ReFeCoGe (F-43m) by HISS -> volume 12.3 Å^3/atom
RbNCO (R3m), using the KNCO cell parameters by PBEsol -> calculated band gap Eg 4.48 eV
TaCrW (P-4m2) by PET-OMat-S (machine-learned potential) -> E_form -0.01 eV per atom
rhombohedral Bi2Te3 (R-3m), +0.8% [0001] uniaxial strain by PET-MAD-S 1.6+D3(BJ) (machine-learned potential) -> volume 35.2 Å^3/atom [observed: unstrained Bi2Te3 (R-3m): volume 33.95 Å³/atom (diffraction)]
C16H8F2N2O2 (P21/c) by PBEsol0 -> calculated band gap Eg 2.27 eV [observed: C16H8F2N2O2 (P21/c): optical gap 1.66 eV (film, 20 nm, UV-vis absorption)]
SrHg5P4 (P-3m1) by r2SCAN -> D_calc 8.546 g/cm³, average nearest-neighbor distance 2.693 Å, lattice parameter a 4.298 Å, cell parameter along the c axis 14.75 Å, mean distance between the Hg site and its first-shell neighbors 2.788 Å
PtCoNi6 (Pmm2) by PBEsol -> electronic DOS in a window of about ±0.2 eV centered on the Fermi energy 1.495 states/eV per atom, spin polarisation of the electronic states near the Fermi level -75.00 %, largest atomic spin magnetic moment 1.847 Bohr magnetons
InAl6Sb7 (R3), using the InGa6Sb7 cell parameters by HSE06 -> electron band mass 0.29 m_0
SrVAsO6 (P312) by PET-MAD-S 1.6 (machine-learned potential) (remark: without LO-TO splitting) -> highest-frequency Γ mode without LO–TO splitting 730 cm⁻¹
Al5InN2As4 (P3m1) by r2SCAN -> electronic DOS in a window of about ±0.4 eV centered on the Fermi energy 0.063 states/eV per atom
cubic CoGe, (111)-plane biaxial strain: +0.75% by PBEsol -> volume 12.1 Å^3/atom
FePdNi (I4mm) by MACE-MPA-0 (machine-learned potential) -> lowest Γ-point phonon frequency excluding acoustic modes (imaginary reported as negative) 127.7 cm⁻¹
MgNi2 (Pnma) by AM05 -> calculated band gap Eg 0.00 eV
Ga2AlPAs2 (P3m1) by r2SCAN -> directionally averaged hole effective mass (harmonic mean) 0.201 m_0
NaLi2AgI4 (Ama2) by r²SCAN+D3(BJ)-ATM -> volume 35.2 Å^3/atom
C12H12N2Te2 (P-1), at 2 GPa by TASK -> electron band mass 0.98 m_0
ZnNiO2 (Pmmm) by PBEsol -> shear modulus (VRH average) 75.17 GPa, E_Hill 200.8 GPa, maximum zone-centre phonon frequency ω_max of the modelled cell 530.4 cm⁻¹, largest atomic spin magnetic moment 1.331 Bohr magnetons, Poisson's ratio (Voigt–Reuss–Hill average) 0.336, polycrystalline longitudinal elastic wave velocity vl 6.577 km s⁻¹
Au6CuAl2 (C2/m) by PBEsol -> volume 15.9 Å^3/atom
Mg6TiO8 (Fm-3m) by r2SCAN -> strong optical absorption onset E_onset at 10 μm⁻¹ 4.246 eV, reflectance (589 nm) 9.495 %, index of refraction at 589 nm 1.891, imaginary part of the refractive index at 589 nm 0.000, index of refraction at 193 nm 1.869, imaginary part of the refractive index at 193 nm 0.401
Ti3W3Al2C4 (P3m1), -1.6% uniaxial strain along [0001] by MACE-MPA-0 (machine-learned potential) -> E(ε) − E(0) 3.394 meV per atom, uniaxial stress (tension positive) -5.475 GPa
ScInAl2N4 (Cmmm), under an applied pressure of 3 GPa by MACE-MPA-0 (machine-learned potential) -> volume 10.4 Å^3/atom
NaSrGeNbO6 (F-43m), using the NaSrSnNbO6 cell parameters by PBEsol -> calculated band gap Eg 2.26 eV
Ca5Bi2O2 (P4/mmm) by PET-MAD-S 1.6 (machine-learned potential) -> volume 24.2 Å^3/atom
TiScBr6 (R-3) by MVS -> calculated band gap Eg 0.00 eV
Na2SeS (P63mc), (10-10)-plane biaxial strain: -1.6% by HSE06 -> volume 23.3 Å^3/atom
AuHg2InS4 (Pmn21) by PBEsol -> directionally averaged hole effective mass (harmonic mean) 1.387 m_0
TaRuFeIn (F-43m) by r2SCAN -> E_form -0.11 eV per atom
LaCa6 (R-3) by HSE06 -> calculated band gap Eg 0.00 eV
Zr3O (R-3c), +1.5% [11-20] uniaxial strain by PBEsol -> volume 17.5 Å^3/atom [observed: unstrained Zr3O (R-3c): volume 17.83 Å³/atom (diffraction)]
RuBi4Br2 (I4/m), (110)-plane biaxial strain: +2% by rev-vdW-DF2 (remark: doubtful: the cells may differ in a second way, such as a distortion that only some of them made, so their differences needn't come from the stated change) -> volume 32.0 Å^3/atom
NbCr3C4 (Pm-3m) by SCAN+rVV10 -> magnetization M 0.81 μB per atom
1T''-VTe2, [100], [010] shear strain component = +5.4% by r²SCAN+D3(BJ) -> average nearest-neighbor distance 2.607 Å, smallest first-neighbour distance of vanadium 2.539 Å, distance from V to its farthest first-shell neighbor 2.783 Å